| Compound | Symmetry | System | Method | Remark | Result | measured |
|---|---|---|---|---|---|---|
| Al1 In1 O3 | #194 | (10-10)-plane biaxial strain: -1% | r2SCAN | - | softest optical mode frequency at q = 0 (negative if unstable) 97.03 cm-1 | - |
| As1 In3 P2 | #44 | - | PBEsol | without LO-TO splitting | maximum zone-center phonon frequency (no LO-TO splitting) 322 cm-1 | - |
| B2 Eu3 Ni7 | #187 | - | PBE+U | - | magnetic moment 1.77 μ_B/atom | - |
| ordered Mg0.5Zn0.5O | #8 | (010)-plane biaxial strain: +1% | HSE06@PBE | - | calculated direct gap Eg,dir 3.510 eV | Mg0.5Zn0.5O (alloy, P63mc): band gap 4.5 eV (film) |
| Al3 As2 Sb1 | #119 | - | MACE-MPA-0 (machine-learned potential) | - | cell volume per atom 25.3 A^3/atom | - |
| PbI2 | - | sheet, +1% biaxial strain in its plane | PBE0@PBE | - | calculated direct gap Eg,dir 4.278 eV | - |
| Au1 Na1 Se1 | #194 | - | HSEsol | - | calculated energy gap 0.00 eV | - |
| Bi2 Cs1 F8 Rb1 | #10 | (010)-plane biaxial strain: -1% | PBEsol | - | cell volume per atom 18.7 A^3/atom | - |